DFT results

GaTi₄N₃ in No. 194 | r²SCAN | volume: 11.2 Å3/atom
MnCoP₂ in No. 26 | r²SCAN | volume: 11.7 Å3/atom
chalcopyrite CdGeP2 in I-42d | r²SCAN | volume: 22.5 Å3/atom [observed: volume = 22.15 Å³/atom (diffraction)]
BiTh₂N₂ in No. 139 | r²SCAN | volume: 23.4 Å3/atom [observed: volume = 22.62 Å³/atom (diffraction)]